Calculated properties

PET-MAD-S 1.6 (machine-learned potential) gives Sn2Te2SeS (space group Pm) a volume per atom of 30 Å^3/atom.

PET-OMat-S (machine-learned potential) predicts that Hg5S4Se (space group I-4m2) has a volume per atom of 28 Å^3/atom.

PBE+D3(BJ) gives In8Se7S (space group P3m1, No. 156) a volume per atom of 29 Å^3/atom.

LDA predicts that TiTaC2 (space group P2/m, No. 10) has a volume per atom of 10 Å^3/atom.

EAM (force field) gives FeCo2Ni4Cu (space group Pmm2, No. 25) a volume per atom of 11 Å^3/atom.

GFN1-xTB (tight binding) gives AlB3As4 (space group Imm2, No. 44) (at 3 GPa) a volume per atom of 15 Å^3/atom.

PBE gives LaCu2Si (space group R-3m, No. 166) a volume per atom of 19 Å^3/atom.

LDA gives rock salt SnSb (space group Fm-3m, No. 225) (+1% biaxial strain in the (001) plane) a volume per atom of 28 Å^3/atom. As measured, unstrained SnSb (Fm-3m) has a volume of 28.79 Å³/atom (diffraction).

PBE+U gives Sr3ZnV2O9 (space group P-3m1, No. 164) a volume per atom of 12 Å^3/atom.

PBEsol gives Ga4SbAs3 (space group P-43m, No. 215) a volume per atom of 24 Å^3/atom.

r²SCAN predicts that HfZrMo2N4 (space group Pmm2) (+2% biaxial strain in the (001) plane) has a volume per atom of 11 Å^3/atom.

EAM (force field) predicts that hcp Co (space group P63/mmc) has a volume per atom of 11 Å^3/atom. In the lab, Co (P63/mmc) shows a volume of 11.08 Å³/atom (diffraction).

r²SCAN predicts that GaAl4PAs4 (space group R3m, No. 160) (+1% biaxial strain in the (0001) plane) has a volume per atom of 23 Å^3/atom.

PBEsol predicts that chalcopyrite CuAlSe2 has a volume per atom of 21 Å^3/atom. When it is measured, the volume is 21.54 Å³/atom (diffraction).

LAK predicts that B1 LaP has a volume per atom of 29 Å^3/atom. As measured, it has a volume of 27.34 Å³/atom (diffraction).

PBE predicts that Si2GeSn (space group P3m1, No. 156) has a volume per atom of 25 Å^3/atom.

PBEsol gives rock salt HfC (space group Fm-3m, No. 225) (+1% biaxial strain in the (110) plane) a volume per atom of 12 Å^3/atom.

rigid-ion Morse (force field) predicts that geikielite (MgTiO3) (space group R-3) has a volume per atom of 11 Å^3/atom. Measurements on it find a volume of 10.25 Å³/atom (diffraction).

PBE predicts that TaNbAsBi (space group Imm2, No. 44) has a volume per atom of 20 Å^3/atom.

LDA gives HfO2 (space group Pca21, No. 29) (-1.5% biaxial strain in the (001) plane) a volume per atom of 10 Å^3/atom. When unstrained HfO2 (P21/c) is measured, the volume is 11.53 Å³/atom (diffraction).

MACE-MPA-0+D3(BJ) (machine-learned potential) gives Rb3GaO3 (space group C2/m) a volume per atom of 20 Å^3/atom.

vdW-DF2 gives Mo4S5Se3 (space group Cm, No. 8) (-2.4% biaxial strain in the (100) plane) a volume per atom of 21 Å^3/atom.

PBE gives Ti6BSn2 (space group P-62m) a volume per atom of 17 Å^3/atom.

PBE+D3(BJ) gives Ba2AgSb (space group Fm-3m, No. 225) (+0.5% biaxial strain in the (110) plane) a volume per atom of 35 Å^3/atom.

PET-OMat-S (machine-learned potential) gives NiIn2S4 thiospinel a volume per atom of 21 Å^3/atom.

r2SCAN+SOC gives CuAu-ordered Ga2AsSb a volume per atom of 26 Å^3/atom.

PBEsol predicts that Heusler LaCu2In (-4.5% uniaxial strain along [111]) has a volume per atom of 19 Å^3/atom. Experimentally, unstrained LaCu2In (Fm-3m) has a volume of 20.14 Å³/atom (diffraction).

PBE+D3(BJ) predicts that LiInBr4 (space group Cmmm, No. 65) has a volume per atom of 27 Å^3/atom.

PBE gives BaSrZr2O6 (space group Fm-3m, No. 225) a volume per atom of 15 Å^3/atom.

PET-OMat-S (machine-learned potential) gives antifluorite Na2S (+1.6% biaxial strain in the (001) plane) a volume per atom of 24 Å^3/atom. When unstrained Na2S (Fm-3m) is measured, the volume is 23.39 Å³/atom (diffraction).

PBE gives Al5InN6 (space group P2/m, No. 10) a volume per atom of 9 Å^3/atom.

MACE-MPA-0 (machine-learned potential) gives TaGe2Sb (space group R3m, No. 160) (remark: doubtful: it relaxed to a cell whose proportions differ from the given one's by over 8%) a volume per atom of 21 Å^3/atom.